Computed values

HSE06 predicts that monoclinic Ac4N2O3 (#12) has a V/N of 22 Å3/atom.

SCAN+rVV10 predicts that monoclinic Os2Ca2Si2C (#12) has a V/N of 17 Å3/atom.

mBEEF predicts that tetragonal ZnNa2SiS4 (#82) has a V/N of 22 Å3/atom.

PBEsol predicts that Ruddlesden-Popper Ba2ZrO4 (I4/mmm) has a V/N of 17 Å3/atom. Measurements on it find a volume of 17.16 Å³/atom (diffraction).

TM gives Ni3AgN (Pm-3m) (-1.5% biaxial strain in the (001) plane) a V/N of 11 Å3/atom.

PET-MAD-S 1.6 (machine-learned potential) predicts that cubic ordered Hf0.75Zr0.25RuSb (#215) has a V/N of 21 Å3/atom.

r2SCAN+rVV10 gives rhombohedral ordered AlTe0.5Se0.25S0.25 (#160) a V/N of 27 Å3/atom.

PET-MAD-S 1.6 (machine-learned potential) gives orthorhombic ordered Mg0.8Zn0.2S0.4Se0.6 (#44) (under biaxial strain of -1.5% in the (001) plane) a V/N of 24 Å3/atom.

PET-OMAD-S (machine-learned potential) predicts that monoclinic Zn5Pt (#10) has a V/N of 14 Å3/atom.

HSE06 gives tetragonal Ca2SrBaP2O (#107) (-0.5% axial strain in the [001] direction) a V/N of 25 Å3/atom.

r2SCAN predicts that tetragonal SnAlAgS4 (#82) (under biaxial strain of -0.8% in the (001) plane) has a V/N of 24 Å3/atom.

HSE06 predicts that trigonal VHf3P4 (#156) (remark: doubtful) has a V/N of 17 Å3/atom.

r2SCAN predicts that trigonal Ag2CaS2 (#164) has a V/N of 21 Å3/atom.

r2SCAN gives Hf3N4 (C2/m) a V/N of 13 Å3/atom. In the lab, Hf3N4 (I-43d) shows a volume of 10.75 Å³/atom (diffraction).

PBEsol predicts that CdGeP2 (P-4m2) has a V/N of 22 Å3/atom. Experimentally, CdGeP2 (I-42d) has a volume of 22.15 Å³/atom (diffraction).

HISS+SOC gives ZnInNO (Pmc21) a V/N of 13 Å3/atom.

r2SCAN+SOC gives tetragonal Nb2HfN (#129) (under biaxial strain of +2% in the (001) plane) a V/N of 15 Å3/atom.

PET-OMAD-S (machine-learned potential) gives MgCdSi2SbAs3 (P1) a V/N of 25 Å3/atom.

PET-OMat-S+D3(BJ) (machine-learned potential) gives c-BN a V/N of 6 Å3/atom. Experimentally, it has a volume of 5.91 Å³/atom (diffraction).

PBEsol gives monoclinic WMn2 (#12) a V/N of 12 Å3/atom.

LDA predicts that cubic WSc3O (#221) has a V/N of 16 Å3/atom.

r2SCAN+rVV10 gives trigonal GeSb4STe6 (#164) a V/N of 30 Å3/atom.

EAM (force field) predicts that orthorhombic CuPt (#59) has a V/N of 13 Å3/atom.

PET-MAD-S 1.6 (machine-learned potential) gives orthorhombic AlAgS2 (#33) (at 6 GPa) a V/N of 20 Å3/atom. Experiment gives AlAgS2 (P3m1) at ambient pressure a volume of 18.14 Å³/atom (diffraction).

CAM-B3LYP predicts that Cs2SrZnBr6 (Fm-3m) has a V/N of 36 Å3/atom.

MACE-MPA-0 (machine-learned potential) gives rhombohedral NiCo2Ge2 (#160) (at 12 GPa) a V/N of 11 Å3/atom.

PET-OMat-S (machine-learned potential) gives hexagonal GaInO3 (#194) (-0.75% axial strain in the [11-20] direction) a V/N of 12 Å3/atom. In experiments on unstrained GaInO3 (P63/mmc), the volume is 11.42 Å³/atom (diffraction).

LDA gives tetragonal ZnPt2Hf (#123) a V/N of 15 Å3/atom.

r2SCAN predicts that tetragonal CuPS3 (#136) has a V/N of 21 Å3/atom.

PBEsol gives wurtsalt ZrZnN2 (#156) a V/N of 12 Å3/atom.

r2SCAN+D3(BJ) gives rhombohedral GaBiSe3 (#160) a V/N of 25 Å3/atom.

BEEF-vdW gives monoclinic Ta2SnS4Se2 (#12) a V/N of 24 Å3/atom.